Calculated properties

## ZrTiN2 (Pmmn), (010) surface, 6.6 Å film
DFT-r2SCAN results
WF: 2.4 eV

## TiTaGe2Si2 (F222), (110) surface, 6.3 Å film
DFT-r2SCAN results
WF: 4.7 eV

## (100)-oriented PtNiGe surface (Pmmn), film thickness 5.6 Å
DFT-PBEsol results
WF: 5.0 eV

## (110)-oriented Mo5As4 surface (I4/m), film thickness 20.3 Å
DFT-r2SCAN results
WF: 4.2 eV

## (001)-oriented anatase iridium dioxide surface (I4_1/amd), film thickness 12.1 Å
DFT-PBEsol results
WF: 5.0 eV

## (110)-oriented CsCl-type MgLa surface, film thickness 11.2 Å
DFT-PBE results
WF: 3.1 eV

## LiCoO2 (P63mc), (11-20) surface, 4.3 Å film
WC results
WF: 4.5 eV
experiment: LiCoO2 (R-3m): work function = 4.36 eV (p-type)

## VSe2 (P-3m1), sheet, 4 layers
PBE+D3(BJ) results
WF: 5.0 eV
experiment: VSe2 (P-3m1): work function = 5 eV (film, 1 layer, 300 K, synchrotron photoemission)